| formula | space group | system | theory | remark | result | expt. |
|---|---|---|---|---|---|---|
| ReO3-type aluminum trifluoride | - | ε_biax = -1% in the (001) plane | DFT (LDA) | doubtful | hole mass (harmonic mean over directions) 2.453 m_e | - |
| C2Rh6ScTe2 | Pm | - | DFT-PBEsol | - | volume 15 Å³/atom | - |
| HfS2 | - | sheet, +1.5% biaxial strain in its plane | DFT-PBEsol | - | lowest optical phonon at the zone centre (negative if imaginary) 146.2 cm⁻¹ | - |
| potassium niobium oxide | Amm2 | - | DFT-PBE | - | volume 13 Å³/atom | volume = 12.94 Å³/atom (diffraction) |
| AlLa2O6Ru | P4/mmm | pressure: 16 GPa | DFT-r2SCAN | - | density of states within about 0.2 eV of the Fermi level 0.241 states/eV per atom | - |
| ZrSi3O8 | Immm | - | DFT-PBEsol | - | volume 9 Å³/atom | - |
| GeSi2Sn | P-4m2 | ε_biax = +1.2% in the (001) plane | DFT (LDA) | - | lattice constant a 4.096 Å; lattice constant c 5.691 Å; density 4.305 g/cm³; mean distance to the nearest neighbour 2.465 Å; shortest distance from Sn to its first shell of neighbours 2.555 Å; longest distance from Sn to its first shell of neighbours 2.555 Å | - |
| NdO6PbTaZn | F-43m | pressure: 15 GPa | DFT-PBE | - | net moment 0.3 μB/atom | - |
| Ge6Si5Zr | P3m1 | - | DFT-PBE | - | volume 23 Å³/atom | - |
| CNTi2 | P-3m1 | - | DFT-r2SCAN | - | density of states within about 0.2 eV of the Fermi level 0.376 states/eV per atom; mean Fermi velocity 4.073 10⁵ m/s | - |
| MoS4W | P-6m2 | +2% (0001) biaxial strain, out-of-plane dimension fixed | DFT (LDA) | - | energy relative to the unstrained cell 12.14 meV/atom; mean in-plane stress, positive in tension 5.798 GPa | - |
| Ge5Si4Sn | Imm2 | ε_biax = -1% in the (001) plane | DFT (LDA) | - | calculated band gap 0.2 eV | - |
| HfPtSe2Te2 | P3m1 | - | vdW-DF-cx | - | density of states within about 0.2 eV of the Fermi level 0.167 states/eV per atom | - |
| MgZnO2 | P3m1 | P3m1 order with 12% unlike pairs | rigid-ion Morse (force field) | - | energy relative to the P3m1 order with 25% unlike pairs 0.136 meV/atom | - |
| C5VZr4 | R-3m | - | PET-MAD-S 1.6 (machine-learned potential) | - | energy of formation -0.9 eV/atom | - |
| Mg5O6Zn | P-6m2 | - | optB88-vdW | - | hole mass (harmonic mean over directions) 2.307 m_e | - |
| Cu2GaAlO4 | P-3m1 | -1% biaxial strain in the (0001) plane | DFT-PBEsol | - | strain normal to the (0001) plane 0.384 % | - |
| CHf3N2 | Fmmm | - | WC | - | density of states within about 0.4 eV of the Fermi level 0.225 states/eV per atom | - |
| O6SrTaYZn | F-43m | using the SrLaZnTaO6 cell parameters | DFT-PBE | doubtful | hole mass (harmonic mean over directions) 0.722 m_e | - |
| In3PSb2 | P3m1 | - | r²SCAN+SOC | doubtful | density of states within about 0.2 eV of the Fermi level 0.029 states/eV per atom | - |
| AlGa3Sb4 | P-43m | under uniaxial strain of +2.4% in the [111] direction | DFT-PBE | - | lattice constant a 6.253 Å; density 4.913 g/cm³; mean distance to the nearest neighbour 2.700 Å; shortest distance from Sb to its first shell of neighbours 2.699 Å; longest distance from Sb to its first shell of neighbours 2.732 Å; mean transverse strain -0.374 % | - |
| Ga3AlN2P2 | P3m1 | -1% biaxial strain in the (11-20) plane | DFT-PBE | - | calculated band gap 0.0 eV | - |
| MoVTe4 | P-6m2 | -1.5% biaxial strain in the (0001) plane | rev-vdW-DF2 | doubtful | density of states within about 0.2 eV of the Fermi level 0.324 states/eV per atom; spin polarisation near the Fermi level -11.77 % | - |
| AuAgCd2 | Fm-3m | on the lattice of AuAgZn2 | RPBE | - | density of states within about 0.2 eV of the Fermi level 0.224 states/eV per atom; mean Fermi velocity 15.24 10⁵ m/s | - |